Computed values

- RbMgBi in P4/nmm, (100) surface, 4.9 Å film: HISS theoretical min. direct gap 1.379 eV
- MgRbSb in P4/nmm, no. 129, (100) face, 12.1 Å thick film: HSE06 theoretical min. direct gap 1.408 eV
- In4GaP4As in Imm2, (010) surface, 8.2 Å film: HSE06 theoretical min. direct gap 1.854 eV
- AlSc<sub>5</sub>N<sub>6</sub> in Cmmm, no. 65: HSE06 theoretical min. direct gap 1.237 eV
- Bi<sub>2</sub>SnMg in I-42d, no. 122, (110) face, 14.2 Å thick film: mBEEF theoretical min. direct gap 0.366 eV
- TiCsSeS<sub>2</sub> in P-1, no. 2, (100) face, 10.8 Å thick film: r²SCAN theoretical min. direct gap 1.246 eV
- K<sub>2</sub>HSBr in P2<sub>1</sub>/m, no. 11: HSE12s theoretical min. direct gap 4.593 eV
- NbYN<sub>2</sub>O in Pmc2<sub>1</sub>, no. 26, (010) face, 12.3 Å thick film: PBEsol theoretical min. direct gap 2.184 eV
- ordered AlP<sub>0.8</sub>Sb<sub>0.2</sub> in I-4, no. 82, (100) face, 17.7 Å thick film: rev-vdW-DF2 theoretical min. direct gap 1.117 eV
- InSbS in C2/m, no. 12, 2D sheet, 2 layers thick: r²SCAN+D3(BJ) theoretical min. direct gap 1.849 eV
- Y<sub>2</sub>MgTe<sub>4</sub> in C2/m, no. 12: optB86b-vdW theoretical min. direct gap 1.076 eV
- CaAs2 in Pnma, (010) surface, 9.4 Å film: rSCAN theoretical min. direct gap 1.027 eV
- K<sub>3</sub>OBr in P4/mbm, no. 127, (100) face, 14.5 Å thick film: HSE06 theoretical min. direct gap 1.524 eV
- ordered YSc<sub>1.5</sub>Ga<sub>0.5</sub>N<sub>3</sub> in C2/m, no. 12, (100) face, 20.6 Å thick film: vdW-DF-cx theoretical min. direct gap 0.262 eV
- Sn<sub>7</sub>MgO<sub>8</sub> in Amm2, no. 38, 2D sheet, 2 layers thick: sX-LDA theoretical min. direct gap 1.923 eV
- strontium zinc oxide in P3<sub>1</sub>21, no. 152: r²SCAN theoretical min. direct gap 2.754 eV; vs expt.: SrZnO2 (Pnma): band gap = 3.95 eV (nanostructure, optical absorption edge)